At the HSE06@PBE level, the LaSH(100) surface (P4/nmm, No. 129) (thickness t = 12.2 Å) shows a theoretical energy band gap of 1.70 eV.
At the HSE06@PBE level, a (11-20) slab of lithium arsenide (Li3As) (P6/mmm, No. 191) (thickness t = 9.0 Å) shows a theoretical energy band gap of 1.72 eV.
At the HSE06@PBE level, the Ag2InAlSe4(100) surface (I-4, No. 82) (thickness t = 9.0 Å) shows a theoretical energy band gap of 1.48 eV.
According to PBEsol, a (110) film of GeNiSi (about 8 Å thick, with Ti for the outermost Si) has a theoretical energy band gap of 0.00 eV.
At the HSE06 level, Pb4SeSTe2 (P4/mmm, No. 123) shows a theoretical energy band gap of 0.51 eV.
At the RPBE level, the (110) surface of NaAgO (F-43m) (7.9 Å film) (remark: doubtful: the gap is so narrow that the bands may be crossed or inverted) shows a theoretical energy band gap of 0.11 eV.
At the HSE06@PBE level, the rock-salt cesium iodide(110) surface (thickness t = 16.7 Å) shows a theoretical energy band gap of 4.33 eV. In the lab, bulk CsI (Pm-3m) shows a band gap of 6.4 eV (host lattice of activated phosphor).
At the LDA level, a (110) film of ZrS (about 8 Å thick, with Te for the outermost S) shows a theoretical energy band gap of 0.00 eV.
According to MS2, Ca2Cd2SbAsI2 (Fmm2, No. 42) has a theoretical energy band gap of 1.40 eV.
At the r²SCAN+rVV10 level, Sn2S3Se (Cm, No. 8) shows a theoretical energy band gap of 1.39 eV.
At the HSE06 level, a (001) slab of sodium hexafluoroarsenate (NaAsF6) (Fm-3m, No. 225) (thickness t = 8.1 Å) shows a theoretical energy band gap of 7.72 eV.
According to SCAN, Ru2RhAl3 (P-3m1) has a theoretical energy band gap of 0.00 eV.
According to PBE0@PBE, Ta2O5 (Pmmn) has a theoretical energy band gap of 4.72 eV. Experiment gives Ta2O5 (phase not stated) a band gap of 3.85 eV (crystalline).
At the HSE06 level, the (100) surface of RuAl2 (I4/mmm) (15.6 Å film) shows a theoretical energy band gap of 0.00 eV. Experimentally, bulk RuAl2 (Fddd) has a band gap of 0.3 eV (polycrystal, 95% dense, Arrhenius fit of resistivity above 500 K).
According to PBE+D3(BJ), a free-standing 2D crystal of GeSSe (P3m1, No. 156) (1 monolayer) (remark: doubtful: the gap is so narrow that the bands may be crossed or inverted) has a theoretical energy band gap of 0.09 eV.
At the PBE level, the Y2In(11-20) surface (P63/mmc, No. 194) (thickness t = 8.0 Å) shows a theoretical energy band gap of 0.00 eV.
At the PBEsol level, ZrTiSi4 (C2/m, No. 12) shows a theoretical energy band gap of 0.00 eV.
At the LDA level, ilmenite magnesium titanate shows a theoretical energy band gap of 3.46 eV. In the lab, MgTiO3 (R-3) shows a band gap of 3.7 eV (298 K).
At the HSE06@PBE level, the InY2AlN4(11-20) surface (P3m1, No. 156) (thickness t = 5.4 Å) shows a theoretical energy band gap of 1.91 eV.
According to PBE, Ag2In3 (P-3m1, No. 164) has a theoretical energy band gap of 0.00 eV.
At the HSE06@PBE level, LaB2O4Br (P-1, No. 2) shows a theoretical energy band gap of 6.01 eV.
At the PBE level, the (100) surface of CdMnTe2 (Pmn21) (6.9 Å film) (remark: not the ground state) shows a theoretical energy band gap of 0.52 eV. Experimentally, bulk CdMnTe2 (alloy, F-43m) has a band gap of 2.1 eV (293 K, optical absorption edge).
At the HSE06@PBE level, Ge4SSeTe2 (Pm) shows a theoretical energy band gap of 0.95 eV.
At the PBE0@PBE level, a free-standing 2D crystal of rhombohedral bismuth selenide (R-3m, No. 166) (2 ML) shows a theoretical energy band gap of 1.35 eV. When Bi2Se3 (tetradymite-type, 6 quintuple layers, R-3m) is measured, the optical gap is 0.5 eV (few layers, film, 6 layers, optical absorption).
According to PBE, the (110) surface of ZrMoSi (Fmmm) (6.6 Å film) has a theoretical energy band gap of 0.00 eV.
According to r2SCAN, the TiReSi(10-10) surface (P-62m, No. 189) (thickness t = 13.7 Å) has a theoretical energy band gap of 0.00 eV.
At the PBE+D3(BJ) level, the (100) surface of AuAl (P21/m) (19.1 Å film) shows a theoretical energy band gap of 0.00 eV. When bulk AuAl (monoclinic B31, P21/m) is measured, the band gap is 0 eV (metallic, no gap).
At the PBE level, the zinc-blende gallium antimonide(110) surface (thickness t = 17.1 Å) shows a theoretical energy band gap of 0.50 eV. Experiment gives bulk GaSb (sphalerite, F-43m) a band gap of 0.72 eV.
According to HSE06, BaCaHf2O6 (I-42m, No. 121) has a theoretical energy band gap of 5.77 eV.
According to HSE06@PBE, HfSnGe2Si2N8 (P1, No. 1) has a theoretical energy band gap of 2.83 eV.
At the HSE06@PBE level, the (10-10) surface of wurtzite BeO (P63mc) (4.7 Å film) shows a theoretical energy band gap of 7.06 eV. As measured, bulk BeO (wurtzite, P63mc) has a band gap of 10.6 eV.
According to HSEsol, the vacancy-ordered double perovskite rubidium hexachlorotitanate(111) surface (thickness t = 5.9 Å) has a theoretical energy band gap of 3.59 eV.